## L21 AlCo2Nb, ε_biax = +0.8% in the (001) plane
r2SCAN results
lowest optical phonon at the zone centre (negative if imaginary): 218.8 cm⁻¹

## CaFH2Rb (space group P4/mmm, tetragonal), ε = +1.6% along [100], all other strain components zero
WC results
calculated band gap: 2.89 eV

## RbLiBr2 (space group Immm), at 1.5 GPa
PBEsol results
lowest optical phonon at the zone centre (negative if imaginary): 34.19 cm⁻¹
mean electronic relative permittivity: 2.934
long-wavelength refractive index (mean over directions): 1.713

## ottemannite (tin sesquisulfide), uniaxial strain ∥ [010]: +0.5%
PBEsol results
energy relative to the unstrained cell: 0.127 meV/atom
uniaxial stress, positive in tension: 0.355 GPa

## Br4CrRb2 (space group I4/mmm, tetragonal)
LDA results
net magnetic moment: 0.57 μB/atom

## Ga2InPSb2 (space group I-4m2, tetragonal), at the lattice parameters of InGa2PAs2
optB88-vdW results
remark: doubtful: the gap is so narrow that the bands may be crossed or inverted
calculated band gap: 0.14 eV

## BiNaSSe (space group R3m, rhombohedral)
PBEsol results
mean electron effective mass: 0.19 m_e

## CHf2Ti2 (space group P-3m1, trigonal)
PBEsol results
volume: 16.6 Å³/atom

## PdTi5 (space group Cmmm, orthorhombic)
PBEsol results
bulk modulus: 132 GPa

## GaRh2Zr (space group I4/mmm, tetragonal)
HISS results
calculated band gap: 0.00 eV

## Se3Te4Zn7 (space group R3m, rhombohedral)
r2SCAN results
volume: 26.0 Å³/atom

## BeMgP4Sn2 (space group I-42m, tetragonal)
PET-OMat-S+D3(BJ) (machine-learned potential) results
volume: 21.8 Å³/atom

## SrPbMgO2ICl (space group Cm)
MACE-MPA-0 (machine-learned potential) results
lowest optical phonon at the zone centre (negative if imaginary): 46.42 cm⁻¹

## MgTiO3 (space group C2/m)
HSE06 results
calculated smallest direct gap: 5.588 eV
experimental value: MgTiO3 (geikielite, R-3): band gap = 3.7 eV

## ClCsI3KPd (space group Pm, monoclinic)
SevenNet-l3i5 (machine-learned potential) results
transverse speed of sound in a polycrystal: 1.015 km/s
elastic Debye temperature: 94.47 K

## FrInO2 (space group I-42d, tetragonal)
PBEsol results
formation energy: -1.46 eV/atom

## MoSnW (space group I4/mmm, tetragonal), P = 1.5 GPa
PBEsol results
calculated band gap: 0.00 eV

## Co4NbNi (space group F-43m, cubic)
r²SCAN+rVV10 results
net magnetic moment: 1.04 μB/atom

## Mo3S2Se3Te (space group P1, triclinic), at the lattice parameters of Hf3Se3S2Te
rev-vdW-DF2 results
calculated smallest direct gap: 0.424 eV

## Sr2ZnCd3Ga2Si2 (space group C2)
PET-OMat-S (machine-learned potential) results
shear modulus (Hill average): 31.55 GPa
Young's modulus (Hill average): 78.00 GPa
Poisson's ratio (Hill average): 0.236
longitudinal speed of sound in a polycrystal: 4.011 km/s
transverse speed of sound in a polycrystal: 2.358 km/s
elastic Debye temperature: 275.1 K

## BiKO6Ti2 (space group P4mm, tetragonal)
PBEsol results
lowest optical phonon at the zone centre (negative if imaginary): 65.15 cm⁻¹

## ε-dititanium nitride (space group P42/mnm, tetragonal), uniaxial strain ∥ [110]: -1.5%
r2SCAN results
volume: 12.2 Å³/atom
experimental value: unstrained Ti2N (P42/mnm): volume = 12.37 Å³/atom (diffraction)

## ILaN2Th (space group P21/m, monoclinic)
HISS+SOC results
remark: doubtful
mean electron effective mass: 0.38 m_e

## BCaCo3 (space group Pm-3m, cubic)
PBEsol+DMFT results
largest lasting moment of a d shell in the paramagnet: 0.675 μB
largest instantaneous moment of a d shell: 1.483 μB
mass enhancement of the quasiparticles: 2.571